Calculated properties

NiSi (Pmmn) | PBEsol | lattice constant a: 2.972 Å | b-axis length: 3.259 Å | c-axis length: 4.690 Å | density ρ: 6.345 g/cm³ | average nearest-neighbor distance ⟨d<sub>NN</sub>⟩: 2.340 Å | shortest interatomic contact: 2.340 Å; vs measured: a = 3.021 Å (synchrotron powder XRD, on the paper's own axes); NiSi (B31 (MnP type), Pnma): density 5.86 g/cm³
SnSi<sub>5</sub>C<sub>3</sub>Ge<sub>3</sub> (P3m1), Al-on-Si substitution (site 1 of 5), x_Al = 6.67% | PBE | lattice constant a: 3.586 Å | c-axis length: 18.09 Å | average nearest-neighbor distance at the doped site: 1.974 Å | change in average atomic volume: 0.188 %
CuInSSe (Cc) | PBE | lattice constant a: 8.091 Å | b-axis length: 8.098 Å | c-axis length: 7.034 Å | density ρ: 5.097 g/cm³ | average nearest-neighbor distance ⟨d<sub>NN</sub>⟩: 2.406 Å | angle β between the conventional lattice vectors a and c: 125.1 deg
KBe<sub>2</sub>BO<sub>3</sub>F<sub>2</sub> (R32), N-on-O substitution, substituted fraction x = 1/12 | r²SCAN | lattice constant a: 4.438 Å | c-axis length: 18.61 Å | average nearest-neighbor distance at the doped site: 1.436 Å | change in average atomic volume: 0.755 %
Bi2Sb2STeSe4 (Pm) | PBE+D3(BJ) | lattice constant a: 7.112 Å | b-axis length: 4.096 Å | c-axis length: 9.848 Å | density ρ: 6.791 g/cm³ | average nearest-neighbor distance ⟨d<sub>NN</sub>⟩: 2.830 Å | angle β between the conventional lattice vectors a and c: 104.3 deg
SnSi<sub>4</sub>Ge<sub>5</sub> (Cm), P-on-Ge substitution (next to 4 Si), substituted fraction x = 1/15 | PBEsol (remark: doubtful) | lattice constant a: 6.869 Å | b-axis length: 20.00 Å
Al₂GaInSb₄ (Amm2), Cd_Ga, substitution level 1/4 | r²SCAN | lattice constant a: 4.448 Å | b-axis length: 8.827 Å | c-axis length: 12.63 Å | ⟨d<sub>NN</sub>⟩ (dopant site, 4-fold coordination): 2.816 Å | change in average atomic volume: 0.830 %
MgZnO2 (Cm), Ni substituting for Zn (site 1 of 4), 25% Ni | r²SCAN | lattice constant a: 21.16 Å | b-axis length: 3.305 Å | c-axis length: 5.593 Å | ⟨d<sub>NN</sub>⟩ (dopant site, 4-fold coordination): 1.969 Å | change in average atomic volume: -0.294 %
Sn<sub>4</sub>Ge<sub>2</sub>SeTe<sub>5</sub> (P3m1) | PBE | lattice constant a: 4.370 Å | c-axis length: 22.22 Å
In<sub>3</sub>As<sub>2</sub>Sb (I-4m2), Si-on-Sb substitution, substituted fraction x = 1/5 | PBE | lattice constant a: 4.436 Å | c-axis length: 19.10 Å | ⟨d<sub>NN</sub>⟩ (dopant site, 4-fold coordination): 2.617 Å | change in average atomic volume: -1.802 %
Zn6S2Se3Te (Pm), Cl substituting for Se (site 3 of 3), 1 in 6 | r²SCAN | lattice constant a: 6.989 Å | b-axis length: 4.025 Å | c-axis length: 9.768 Å | ⟨d<sub>NN</sub>⟩ (dopant site, 4-fold coordination): 2.596 Å | change in average atomic volume: 1.598 %
Hf<sub>4</sub>C<sub>3</sub>N (Cmmm), B-on-N substitution, substituted fraction x = 1/4 | PBEsol | lattice constant a: 6.505 Å | b-axis length: 9.199 Å | c-axis length: 3.254 Å | ⟨d<sub>NN</sub>⟩ (dopant site, 6-fold coordination): 2.329 Å | change in average atomic volume: 1.090 %
FeCo<sub>2</sub>Pt (Pmmm) | PBEsol | lattice constant a: 2.617 Å | b-axis length: 3.511 Å | c-axis length: 5.202 Å | density ρ: 12.81 g/cm³ | average nearest-neighbor distance ⟨d<sub>NN</sub>⟩: 2.473 Å | shortest interatomic contact: 2.398 Å
TiSnS<sub>4</sub> (P3m1), Ta-on-Ti substitution, substituted fraction x = 1/4 | PBE+D3(BJ) | lattice constant a: 3.520 Å | c-axis length: 11.56 Å | ⟨d<sub>NN</sub>⟩ (dopant site, 6-fold coordination): 2.472 Å | change in average atomic volume: 0.133 %
epsilon-TiO | PBE | lattice constant a: 5.024 Å | c-axis length: 2.876 Å | density ρ: 5.062 g/cm³ | average nearest-neighbor distance ⟨d<sub>NN</sub>⟩: 2.021 Å | mean Ti–neighbor distance (3 nearest neighbors): 2.066 Å; vs measured: a = 4.994, c = 2.877 Å (single crystal, X-ray diffraction); TiO (phase not stated): density 4.9 g/cm³
ZnTe (F-43m) | PBEsol | lattice constant a: 6.069 Å; vs measured: a = 6.079 Å (B3)
Mo<sub>4</sub>S<sub>3</sub>Te<sub>5</sub>, freestanding sheet | PBEsol | lattice constant a: 3.293 Å | b-axis length: 6.003 Å | thickness t measured between outermost atomic centres: 10.94 Å
In<sub>3</sub>GaSe<sub>4</sub> (P3m1) | rev-vdW-DF2 | lattice constant a: 3.983 Å | c-axis length: 16.74 Å
Ga3AlO6 (Cm) | PBE | lattice constant a: 12.31 Å | b-axis length: 3.040 Å | c-axis length: 5.839 Å
TiTaNbAl<sub>9</sub> (Fmm2), In-on-Al substitution (next to 8 Al, 2 Ta and 2 Ti), x_In = 11.1% | r²SCAN | lattice constant a: 5.464 Å | b-axis length: 8.681 Å | c-axis length: 16.40 Å | ⟨d<sub>NN</sub>⟩ (dopant site, 12-fold coordination): 2.869 Å | change in average atomic volume: 3.479 %
CoNi2Si6 (P-3m1) | PBE | lattice constant a: 3.820 Å | c-axis length: 9.333 Å
ZrTiSi2 (Pmn21) | PBE | lattice constant a: 3.728 Å | b-axis length: 6.772 Å | c-axis length: 5.183 Å | density ρ: 4.956 g/cm³ | average nearest-neighbor distance ⟨d<sub>NN</sub>⟩: 2.545 Å | shortest interatomic contact: 2.443 Å
Pd4Ni2Ge3 (Amm2), Li substituting for Pd (site 3 of 3), 25% Li | r²SCAN | lattice constant a: 3.262 Å | b-axis length: 11.34 Å | c-axis length: 6.608 Å | ⟨d<sub>NN</sub>⟩ (dopant site, 4-fold coordination): 2.550 Å | change in average atomic volume: -2.931 %
Mo (Im-3m) | PBE | lattice constant a: 3.159 Å; vs measured: a = 3.146 Å (powder, 309 K, X-ray diffraction)